Calculated properties

PET-OMat-S (machine-learned potential) predicts that tetragonal Ga2SbAs (P-4m2, No. 115) has an average volume per atom of 26.8 Å³/atom.

PET-OMAD-S (machine-learned potential) predicts that monoclinic Mg4CaBaAs4 (P2/m, No. 10) has an average volume per atom of 24.8 Å³/atom.

PET-OMAD-S (machine-learned potential) gives rhombohedral WTeS6 (R-3, No. 148) an average volume per atom of 20.4 Å³/atom.

PBE predicts that hexagonal AuSrAs (P63/mmc, No. 194) has an average volume per atom of 25.4 Å³/atom.

PBEsol gives CuAu-ordered GaInSb2 an average volume per atom of 31.5 Å³/atom.

PBEsol predicts that monoclinic TiZr3Hf2N6 (Cm, No. 8) (biaxial ε∥ = +1%, (001) plane) has an average volume per atom of 11.4 Å³/atom.

r2SCAN gives tetragonal silver tetrafluoroaurate (I4/mcm, No. 140) (biaxial ε∥ = +1%, (001) plane) an average volume per atom of 14.7 Å³/atom. As measured, unstrained AgAuF4 (I4/mcm) has a volume of 15.12 Å³/atom (diffraction).

PET-OMAD-S (machine-learned potential) gives rhombohedral Sr4Ca (R-3m, No. 166) an average volume per atom of 49.4 Å³/atom.

PET-MAD-S 1.6 (machine-learned potential) predicts that rhombohedral MgCd4Te5 (R3m, No. 160) has an average volume per atom of 34.9 Å³/atom.

rev-vdW-DF2 predicts that orthorhombic ReMoS3Se (Pmm2, No. 25) (+1.6% axial strain in the [010] direction) has an average volume per atom of 18.4 Å³/atom.

PBEsol gives monoclinic AlGa3As3Sb (Cm, No. 8) (+1.6% axial strain in the [001] direction) an average volume per atom of 24.4 Å³/atom.

PBE predicts that trigonal Sn2SiGe3 (P3m1, No. 156) has an average volume per atom of 27.2 Å³/atom.

PET-OMAD-S (machine-learned potential) predicts that trigonal NbSiC2 (P-3m1, No. 164) has an average volume per atom of 11.7 Å³/atom.

PET-OMat-S (machine-learned potential) gives orthorhombic NiMnCoFe (Pmmm, No. 47) an average volume per atom of 10.8 Å³/atom.

RPBE gives trigonal InAlN2 (P3m1, No. 156) an average volume per atom of 13.5 Å³/atom.

LDA+U predicts that trigonal CdZnSe2 (P3m1, No. 156) (biaxial ε∥ = +3.6%, (0001) plane) has an average volume per atom of 25.1 Å³/atom.